DFT results

DFT-PBEsol predicts that TiFeNiAl (space group F-43m) (remark: doubtful) has a magnetization M of 0.03 μ_B/atom.
r2SCAN-L gives MnCo3 (space group P63/mmc) a magnetization M of 0.70 μ_B/atom. Experimentally, Co0.75Mn0.25 (alloy, Fm-3m) has a saturation moment per atom of 0.5 μB (magnetisation).
DFT-PBEsol predicts that trigonal Co2CuAl3 (space group P3m1) has a magnetization M of 0.50 μ_B/atom.
DFT (LDA) gives tetragonal ZnMoF6 (space group I4/mmm) a magnetization M of 0.25 μ_B/atom.
DFT-r2SCAN predicts that Mn3Sn2 (space group Pnma) (+5.4% shear strain between [100] and [010]) has a magnetization M of 2.13 μ_B/atom.
DFT-r2SCAN predicts that monoclinic NiLi2CuO4 (space group P2/m) has a magnetization M of 0.37 μ_B/atom.
DFT (LDA) predicts that L10 NiMn (in the RuMn lattice) has a magnetization M of 0.00 μ_B/atom.
DFT-PBEsol gives tetragonal NiCo6Ag (space group P4/mmm) a magnetization M of 1.34 μ_B/atom.
v2-sregTM predicts that cubic Fe3In (space group Pm-3n) has a magnetization M of 1.85 μ_B/atom.
DFT-PBEsol predicts that Fe2IrAl3 (space group P4/mmm) has a magnetization M of 0.19 μ_B/atom.
HSE12s predicts that cubic perovskite calcium manganese oxide (remark: not the ground state) has a magnetization M of 0.60 μ_B/atom.
LDA (VWN) predicts that L10 NiPt (space group P4/mmm) (under +3% shear between [001] and [100]) has a magnetization M of 0.44 μ_B/atom. Experimentally, unstrained Ni0.5Pt0.5 (alloy, Fm-3m) has a saturation moment per atom of 0.22 μB (average moment per atom).
DFT-r2SCAN predicts that rhombohedral Co3Ni (space group R-3m) has a magnetization M of 1.51 μ_B/atom.
DFT-HSE06 gives trigonal Fe6SiC2F6 (space group P-31m) (in the Ti6SiC2F6 lattice) a magnetization M of 1.33 μ_B/atom.
r2SCAN-L gives tetragonal CoPt3 (space group P4/nmm) a magnetization M of 0.57 μ_B/atom. In experiments on Co0.25Pt0.75 (Pm-3m), the saturation moment per atom is 0.7 μB.
DFT-PBEsol gives tetragonal ZrMnPd6 (space group P4/mmm) a magnetization M of 0.52 μ_B/atom.
BEEF-vdW predicts that monoclinic CaCoS2O8 (space group C2/m) (-1% [100] uniaxial strain) has a magnetization M of 0.25 μ_B/atom.
DFT-r2SCAN predicts that monoclinic Sr2IrInO6 (space group C2/m) (+0.75% (001) biaxial strain) has a magnetization M of 0.20 μ_B/atom.
BEEF-vdW predicts that tetragonal MnZnCu2Te4 (space group P-42m) (remark: not the ground state) has a magnetization M of 0.00 μ_B/atom.
DFT (LDA) gives orthorhombic chromium diantimonide (space group Pnn2) (-1% [100] uniaxial strain) a magnetization M of 0.00 μ_B/atom. Measurements on unstrained CrSb2 (I4/mcm) find a saturation moment per atom of 0.4 μB (saturation moment).
optB88-vdW+SOC predicts that orthorhombic Co2PtPdNi4 (space group Pmm2) has a magnetization M of 0.84 μ_B/atom.
DFT-PBEsol gives MnFePd2 (space group I4/mmm) (on the lattice of TiFePd2) a magnetization M of 1.82 μ_B/atom.
DFT-HSE06 gives GdOH (space group R-3m) (+3% biaxial strain in the (0001) plane) a magnetization M of 2.33 μ_B/atom.
WC predicts that tetragonal CoNi2Al (space group P4/mmm) (in the CoNi2Ga lattice) has a magnetization M of 0.44 μ_B/atom.